First-principles data

NbCo (Pmma, No. 51) was studied in r2SCAN meta-GGA, where its DOS within ~0.4 eV of EF equals 1.005 states/eV per atom and its maximum zone-centre phonon frequency ω_max of the modelled cell equals 242.3 cm⁻¹.
Within PBEsol+DMFT, CdI2-type VI₂ (+3% [11̄00] uniaxial strain, lateral dimensions fixed) is found to have a largest lasting magnetic moment of any d shell in the paramagnetic regime of 3.025 Bohr magnetons and a max. d-shell μ_inst of 3.113 Bohr magnetons.
Ba₄Te₃O (Pm3̄m, No. 221) was studied in HSE06 hybrid DFT, where its heat of formation equals -1.8 eV atom⁻¹.
Within r2SCAN meta-GGA, Cd₂AsP₃ (C2, No. 5) is found to have an average distance from As to its 4 nearest neighbors of 2.536 Å and an average distance from P to its 4 nearest neighbors of 2.436 Å.
W₂VC₃ (Cm, No. 8) was studied in optB86b-vdW (remark: doubtful: it includes the strain energy of another functional's geometry), where its heat of formation equals -0.2 eV atom⁻¹.
Within DFT (PBEsol), BeAg2IBr3 (Cm) is found to have a polycrystalline transverse sound velocity of 1.058 km/s and an elastic Debye temperature θD of 114.9 K.
Cu2Ni4Sn3Sb3 (R32) was studied in DFT (PBEsol), where its DOS within ~0.4 eV of EF equals 0.432 states/eV per atom, its VRH shear modulus G equals 56.32 GPa, its modulus of elasticity (Hill average) equals 145.7 GPa, its maximum zone-centre phonon frequency ω_max of the modelled cell equals 258.3 cm⁻¹, its mixing energy relative to Ni₂SnSb and Cu₂SnSb in the P6̄m2 structure equals -0.710 meV per atom and its Hill-averaged Poisson ratio equals 0.294.
Within MACE-MPA-0 (machine-learned potential), RuNi2Ge3 (P4/mmm) is found to have a cell volume per atom of 13 Å³ per atom.
ZrNiAl-type LaPdSn (+4.5% [112̄0] uniaxial strain, lateral dimensions fixed) was studied in r2SCAN meta-GGA, where its minimum optical phonon frequency ω_min at the Γ point (imaginary modes negative) equals 59.63 cm⁻¹.
Within DFT (PBEsol), LaCu₂Ga₃ (P6/mmm, No. 191) (+1.6% equibiaxial strain in (101̄0)) is found to have a DOS within ~0.2 eV of EF of 0.306 states/eV per atom, an E_strained − E_unstrained of 4.722 meV per atom and a ⟨σ∥⟩ (tension positive) of 2.757 GPa.
MoSTe (F4̄3m, No. 216) was studied in mBEEF, where its DOS within ~0.4 eV of EF equals 0.638 states/eV per atom.
Mg₂Cd₃SSe₄ (Imm2, No. 44) was studied in DFT (PBEsol), where its calculated band gap equals 1.3 eV.
YInS2 (R3m) was studied in MACE-MPA-0 (machine-learned potential) (remark: without LO-TO splitting), where its highest-frequency Γ mode without LO–TO splitting equals 255 cm⁻¹.
Within r2SCAN meta-GGA, SrCu2S2 (I4/mmm) is found to have a cell volume per atom of 18 Å³ per atom.
Within DFT (PBEsol), InGa₃Sb₂As₂ (R3m, No. 160) is found to have a DOS within ~0.2 eV of EF of 0.035 states/eV per atom.
Within HSE06+BSE, Pb₂AlTaO₆ (Fm3̄m, No. 225) is found to have a refractive index at λ = 589 nm from the Bethe–Salpeter equation of 2.699.
Experiment gives RbIO3 (Pm-3m) a volume of 18.47 Å³/atom (diffraction). Within optPBE-vdW, RbIO3 (R3c) is found to have a cell volume per atom of 19 Å³ per atom.
Within DSH+SOC, CaCd2ZnSe4 (R3m) (at 1 GPa) is found to have a calculated band gap of 2.2 eV.
In experiments on unstrained AgAsSe2 (rocksalt (B1), Fm-3m), the band gap is 0.9 eV. AgAsSe₂ (R3m, No. 160) (constrained to the NaAsSe₂ lattice) was studied in PBE0, where its calculated band gap equals 1.1 eV.
Na₂LiInI₄ (I4/mmm, No. 139) was studied in DFT (PBEsol), where its minimum optical phonon frequency ω_min at the Γ point (imaginary modes negative) equals -94.80 cm⁻¹, its ⟨ε∞⟩ equals 5.303 and its n_avg (long-wavelength limit, mean over directions) equals 2.303.
Sr₂ZnO₂Cl₂ (I4/mmm, No. 139) was studied in BLYP, where its minimum optical phonon frequency ω_min at the Γ point (imaginary modes negative) equals 83.31 cm⁻¹.
Ti₄VMo₃C₄ (R3m, No. 160) was studied in DFT (PBEsol), where its minimum optical phonon frequency ω_min at the Γ point (imaginary modes negative) equals 145.7 cm⁻¹.
Zr₃Sc₃Ru₂Rh₄ (I4/mmm, No. 139) was studied in HSE06 hybrid DFT, where its minimum optical phonon frequency ω_min at the Γ point (imaginary modes negative) equals 92.73 cm⁻¹.
Ba₃Sc₂Cu₂O₅S₂ (I4/mmm, No. 139) was studied in MACE-MPA-0 (machine-learned potential), where its bulk elastic modulus equals 82 GPa.
Within rMS-RPBEl, In₂Ga₂PAs₃ (P3m1, No. 156) is found to have a calculated band gap of 0.0 eV.
Within r2SCAN+D3(BJ), SnPt₂Se₆ (P3̄m1, No. 164) (+0.5% equibiaxial strain in (0001)) (remark: without LO-TO splitting) is found to have a highest-frequency Γ mode without LO–TO splitting of 259 cm⁻¹.
Within HSE06 hybrid DFT, AgAu₂Cu₂ (C2/m, No. 12) is found to have a heat of formation of 0.0 eV atom⁻¹.
WFe₃Si₂ (P4/mmm, No. 123) (-0.75% [100] uniaxial strain) was studied in r2SCAN meta-GGA, where its DOS within ~0.2 eV of EF equals 0.422 states/eV per atom, its E_strained − E_unstrained equals 0.938 meV per atom and its σ_uniaxial (tensile > 0) equals -3.546 GPa.
V₃InO₆ (R3, No. 146) was studied in HSE06 hybrid DFT (remark: doubtful), where its calculated band gap equals 1.9 eV.
Zr₂VMo₃N₆ (P312, No. 149) was studied in MGGAC, where its calculated band gap equals 0.0 eV.
Within DFT (PBEsol), ZrWSi (P6̄2m, No. 189) is found to have a DOS within ~0.2 eV of EF of 0.984 states/eV per atom.
Within vdW-DF-cx, Ag5Sn (R32) (+1.2% biaxial strain in the (10-10) plane) is found to have a DOS within ~0.2 eV of EF of 0.267 states/eV per atom, an E_strained − E_unstrained of 2.048 meV per atom and a ⟨σ∥⟩ (tension positive) of 1.561 GPa.